When Be2C [Fm-3m] is calculated with DFT-HSE06, the theoretical least direct gap is 5.17 eV.
When HgTe [F-43m] is calculated with optB86b-vdW, the bulk modulus is 38 GPa. In the lab, it shows a bulk modulus of 42.3 GPa.
When geikielite (MgTiO3) [R-3] is calculated with PET-OMATPES (a learned potential that was trained on r²SCAN), at its own relaxed structure and not DFT's, the formation energy is -3.22 eV/atom. As measured, MgTiO3 (R-3) has a formation enthalpy of -1570 kJ/mol, or -3.26 eV/atom (298 K, Kubaschewski's thermochemical tables).
When alpha-O₅V₂ is calculated with DFT-PBEsol, the lattice constant a is 3.538 Å, the lattice constant b is 11.511 Å and the lattice constant c is 4.369 Å. In the lab, O5V2 (Pmmn) shows a = 3.564, b = 11.512, c = 4.368 Å (292 K, diffraction, on the paper's own axes).
When rock-salt TiC [Fm-3m] is calculated with DFT-PBE, the formation energy is -0.83 eV/atom. Experiment gives TiC (Fm-3m) a formation enthalpy of -184.5 kJ/mol (298 K).
When CTGS (Ca₃Ga₃O₁₄Si₂Ta) is calculated with r²SCAN+D4, the elastic constant C33 is 234 GPa, the elastic constant C44 is 35.1 GPa and the elastic constant C66 is 41.7 GPa. As measured, it has a C33 of 218.3 GPa (4.2 K, ultrasonic pulse-echo), a C44 of 39.02 GPa (4.2 K, ultrasonic pulse-echo) and a C66 of 38.3 GPa (4.2 K, ultrasonic pulse-echo).
When Cl₄W [C2/m, No. 12] is calculated with revPBE+D3, the magnetic moment is 0.00 μB/atom.
We ran RPBE on cryolite-type F₆K₃Y [P2₁/c, No. 14] and found that its highest phonon at Γ with LO-TO splitting is 425 cm⁻¹.